First-principles data

AgAu₇CuSn₃ (Imm2, #44), uniaxial [010] strain of -2.4% by DFT-r2SCAN → mean atomic volume 18.4 Å³ per atom
CCl3F3Si (C2/m), at 1 GPa by BEEF-vdW → mean atomic volume 20.4 Å³ per atom [observed: CCl3F3Si (C2/m) at ambient pressure: volume 21.24 Å³/atom (diffraction)]
BiCaPSr₂ (P4/mmm, #123), under an applied pressure of 6 GPa by DFT-PBEsol → mean atomic volume 30.6 Å³ per atom
Zn4SeSTe2 (C2) by DFT-PBEsol → mean atomic volume 24.1 Å³ per atom
CdF₆K₂Zn (Fm3̄m, #225) by PET-MAD-S 1.6 (machine-learned potential) → mean atomic volume 14.9 Å³ per atom
Ga₄NP₃ (P3m1, #156), under an applied pressure of 3 GPa by DFT-PBEsol → mean atomic volume 17.3 Å³ per atom
C₂HgN₂ (I4̄2d, #122), under an applied pressure of 2 GPa by PET-OMat-S+D3(BJ) (machine-learned potential) → mean atomic volume 18.0 Å³ per atom [observed: C2HgN2 (I-42d) at ambient pressure: volume 20.64 Å³/atom (diffraction)]
delafossite LaCuO2 (R-3m) by PET-OMat-S (machine-learned potential) → mean atomic volume 18.3 Å³ per atom [observed: volume 18.10 Å³/atom (diffraction)]